Simulation summary

RhTaO₄ (P2) by HSE06 hybrid DFT -> calculated direct band gap 2.93 eV, calculated E_g (with SOC) 2.88 eV
Zn₆PdO₈ (Fm-3m) by HSE06 hybrid DFT -> calculated bandgap energy 3.0 eV
In₂Ti₆N₇(0001) surface (P-3m1) by r2SCAN meta-GGA -> work function Φ 3.2 eV
LaHfTaO6 (P312) by r²SCAN, of the electrons alone, at long wavelengths -> linear birefringence 0.156, refr. index 2.029
CsYZnTe3 (Cmcm) by HSE06+D3 -> formation enthalpy -1.3 eV per atom
Cs4Zr9N12 (P-1), (001) surface by r²SCAN+rVV10 -> work function Φ 1.9 eV
2H-SnS2 (P-3m1) by HSE06+D3 -> calculated bandgap energy 2.2 eV; vs observed: band gap = 2.28 eV (single crystal, XPS and inverse photoemission)
cubic Ag₃PO₄(2 2 1) surface by r2SCAN meta-GGA (remark: perhaps lowered by a distortion) -> surface energy per unit area 0.7 J/m²